First-principles data

Q: What does r²SCAN+rVV10 give for interstitial C (C_i) in La2Co (C2/m, monoclinic)?
A: The C binding energy (one added atom) is -0.08 eV, the effective volume of one added carbon atom is -3.8 Å³ and the Δμ_tot of the cell upon incorporation of a single C atom is 0.00 μ_B.

Q: What does r²SCAN+rVV10 give for Na2MnF8 (Pnma, orthorhombic)?
A: The V/N is 11 Å3/atom.

Q: What does DFT-r2SCAN give for Nb4Ru(40-1) (C2/m, monoclinic)?
A: The molecular H2O adsorption energy (DFT, r2SCAN) is -0.76 eV.

Task: estimate the r²SCAN+rVV10 result for BaSrLaBiO6 (P-1).
Answer: magnetization M 0.0 μ_B/atom

Q: What does DFT-PBEsol give for HfTi5C5 (C2/m, monoclinic)?
A: The computed VBM–CBM gap is 0.0 eV.

Q: What does PBE0 give for olivine-type NaGdGeO4 (remark: the magnetic order is undecided)?
A: The magnetization M is 0.0 μ_B/atom.
Experimentally, it has a saturation moment per atom of 1.01 μB (polycrystal, in a saturating field, 0.4 K, saturation magnetisation in fields up to 7 T).

Task: estimate the RPBE result for the (001) surface of Sr2RhO4 (I41/acd).
Answer: ΔE_OH* (RPBE) 0.88 eV

Q: What does r²SCAN+rVV10 give for Mn2TiS6 (P-3m1, trigonal)?
A: The formation energy from the elements is -1.0 eV per atom.